Simulation summary

## Cd3ZnSSe3 (Pm), (001) plane strained biaxially by +2.4%, remaining dimensions unchanged
GGA-PBE results
strain energy: 9.363 meV per atom
mean in-plane stress (negative in compression): 2.417 GPa

## HfZrSn2Se8, two-dimensional structure, -2.4% in-plane uniaxial strain perpendicular to the shortest lattice vector
GGA-PBEsol results
E_vac − E_F: 5.74 eV

## TaVWC2 (R3m), lattice fixed to that of HfVWC2
RPBE results
calculated band gap: 0.00 eV

## wolframite nickel(II) tungstate, biaxial ε_∥ = +1.5%, (001) plane
r²SCAN results
remark: doubtful
hole effective mass m_h* harmonically averaged over directions: 2.329 m_0

## nickel monoaluminide (NiAl) (R-3m)
GGA-PBEsol results
volume: 12.2 Å³ per atom
observed: NiAl (Pm-3m): volume 11.96 Å³/atom (diffraction)

## CsCl-type HfCo
r²SCAN results
density of electronic states g(E) within roughly 0.2 eV on either side of the Fermi level: 0.390 states/eV per atom
average Fermi velocity: 5.714 10⁵ m/s
near-E_F spin polarization: 63.55 %
largest single-site spin moment (m_max): 1.418 μB

## Sr2TiSnO6 (Pmm2), at 2.5 GPa
GGA-PBEsol results
calculated band gap: 2.24 eV

## KCu2NbSe4 (Ama2), biaxial ε_∥ = -2.4%, (001) plane
GGA-PBE results
remark: doubtful
hole effective mass m_h* harmonically averaged over directions: 0.996 m_0

## NbReCo2P2 (Pmn21)
GGA-PBE results
crystal density: 10.30 g/cm³
average nearest-neighbour interatomic distance: 2.267 angstrom
unit-cell parameter a: 3.738 angstrom
b-axis length: 5.834 angstrom
unit cell dimension c: 6.783 angstrom
mean first-shell distance at the Nb site: 2.438 angstrom

## W3MoS8 (Imm2), biaxial ε_∥ = -3%, (010) plane
PET-MAD-S 1.6+D3(BJ) (machine-learned potential) results
strain energy: 32.70 meV per atom
mean in-plane stress (negative in compression): -9.798 GPa

## Y2MnCoO6 (P-6m2), biaxial ε_∥ = -1%, (11-20) plane
r²SCAN results
remark: not the ground state
calculated band gap: 0.00 eV

## Sn2OF5 (C2/m)
GGA-PBEsol results
volume: 14.4 Å³ per atom
observed: volume 14.19 Å³/atom (293 K, diffraction)